K2Mg2(SO4)3 (P213): calculated and measured properties

### Thermal expansion at 300 K
| source | value | notes |
|---|---|---|
| lab | 13 10⁻⁶/K | langbeinite, 298 K |
| r²SCAN | 14 10⁻⁶/K | calculated |
| r2SCAN, quasi-harmonic to first order | 13.2 10⁻⁶/K | calculated |

### Density
| source | value | notes |
|---|---|---|
| lab | 2.83 g/cm³ | langbeinite, 298 K |
| lab | 2.829 g/cm³ | langbeinite |
| r²SCAN | 2.82 g/cm³ | calculated |
| HSE06 | 2.77 g/cm³ | calculated |

### Volume
| source | value | notes |
|---|---|---|
| lab | 12.84 Å³/atom | diffraction |
| r²SCAN | 12.87 Å³/atom | calculated |
| HSE06 | 13.1 Å³/atom | calculated |